{"formula": "rhombohedral MnO (manganese monoxide)", "sg": "R-3m, rhombohedral", "xc": "DFT (PBEsol)", "mean atomic volume [Å³/atom]": 10.4, "observed": "MnO (Fm-3m): volume 10.97 Å³/atom (diffraction)"}